DFT results

Calculations on the (110) surface of RhPdZnAl (space group P4mm) (10.7 Å film) with HSE06 yield a computed band gap of 0.00 eV.
With r2SCAN, we obtain for the Au2 In6 Sn1(10-10) surface (space group P-3m1, no. 164) (4.0 Å film) a computed band gap of 0.00 eV.
Measurements on WMoS4 (alloy, P63/mmc) find an optical gap of 1.87 eV (1 layer, reflectance contrast at room temperature). Calculations on a sheet of WMoS4 (space group Pc) (1 layer) with HSE06+D3 yield a computed band gap of 2.35 eV.
Calculations on Ca6CoNiMn2O12 (space group R32) with HSE06 (remark: not the ground state) yield a computed band gap of 3.38 eV.
With HSE06, we obtain for the Ag2 Au2 La1(100) surface (space group I4/mmm, no. 139) (10.0 Å film) a computed band gap of 0.00 eV.
With HSE06, we obtain for Cu1 Pt2 Si2 Sr1 (space group P-3m1, no. 164) a computed band gap of 0.00 eV.
With HSE06, we obtain for the Ge5 Y2(100) surface (space group Pmmn, no. 59) (7.8 Å film) a computed band gap of 0.00 eV.
Calculations on the (110) surface of RuNi4Al5 (space group P4/mmm) (4.1 Å film) with HSE06 yield a computed band gap of 0.00 eV.
Calculations on Ca3 Si1 Sn2 Sr3 (space group P-62c, no. 190) with HSE06 yield a computed band gap of 0.47 eV.
With mTASK, we obtain for the Ag1 Hf1 Mg1 Zr1(110) surface (space group P4mm, no. 99) (4.5 Å film) a computed band gap of 0.00 eV.
Calculations on the (010) surface of Ag2Te3 (space group Immm) (4.3 Å film) with r2SCAN yield a computed band gap of 0.00 eV.
Calculations on Au5Cu4Ge (space group P4/mmm) with SOGGA yield a computed band gap of 0.00 eV.
With LDA, we obtain for a thin (100)-oriented layer of Nb1 Ni8 (about 11 Å thick ({110} on the underlying cubic axes), with Co for the outermost Ni) a computed band gap of 0.00 eV.
Calculations on the Au2 Mg3 Zn2(110) surface (space group Cmmm, no. 65) (11.9 Å film) with r2SCAN yield a computed band gap of 0.00 eV.
Calculations on a (11-20) film of MgZn3Te4 (about 11 Å thick) with HISS yield a computed band gap of 3.23 eV.
Calculations on chalcopyrite BeSiAs2 with HSE06 yield a computed band gap of 1.65 eV.
Calculations on Mo4 S10 Ta1 (space group Cm, no. 8) with SG4 yield a computed band gap of 0.00 eV.
Calculations on the Cs2 F6 Pb1(11-20) surface (space group P-3m1, no. 164) (12.8 Å film) with r2SCAN yield a computed band gap of 4.09 eV.
Calculations on a thin (100)-oriented layer of La1 Ni2 P1 Sn1 (about 11 Å thick (on the ordered crystal's own axes), with Y for the outermost La) with HSE06 yield a computed band gap of 0.00 eV.
Calculations on the Ca3 Ge2 In3 Ni1(10-10) surface (space group P-62m, no. 189) (12.6 Å film) with HSE06 yield a computed band gap of 0.00 eV.
With r²SCAN-L, we obtain for Fe2 Sc1 V1 (space group P4/mmm, no. 123) a computed band gap of 0.00 eV.
With HSE03, we obtain for the Ga4 Mn5 Zn1(101) surface (space group P4/mmm, no. 123) (7.9 Å film) a computed band gap of 0.00 eV.
Calculations on the (100) surface of Cd5S4Se (space group I-4) (9.3 Å film) with HSE06 yield a computed band gap of 1.94 eV.
Calculations on the Al1 Cu1 Nb1(100) surface (space group I4mm, no. 107) (5.7 Å film) with PBEsol yield a computed band gap of 0.00 eV.
Calculations on Rb1 S1 Tl1 (space group C2/m, no. 12) with HISS yield a computed band gap of 2.25 eV.
With M06-2X, we obtain for As2 Cd1 Cs2 Zn1 (space group P-4m2, no. 115) a computed band gap of 2.93 eV.
Calculations on Al5 Fe2 Ti1 (space group I4/mmm, no. 139) with r²SCAN+rVV10 yield a computed band gap of 0.00 eV.
Calculations on the Hf1 Ni1 Si2 Ta1(010) surface (space group C2/m, no. 12) (7.6 Å film) with r2SCAN yield a computed band gap of 0.00 eV.
Calculations on the As3 Ga2 In2 Sb1(010) surface (space group Cm, no. 8) (8.4 Å film) with HSEsol yield a computed band gap of 1.51 eV.
With mTASK, we obtain for the Cd1 Mg1 Te3 Zn1(010) surface (space group Imm2, no. 44) (11.2 Å film) a computed band gap of 3.12 eV.
Calculations on the (110) surface of Mg3ZnAl (space group C2/m) (12.5 Å film) with HSE06 yield a computed band gap of 0.00 eV.
Calculations on TiCu2Al (space group Fm-3m) with PBEsol yield a computed band gap of 0.00 eV.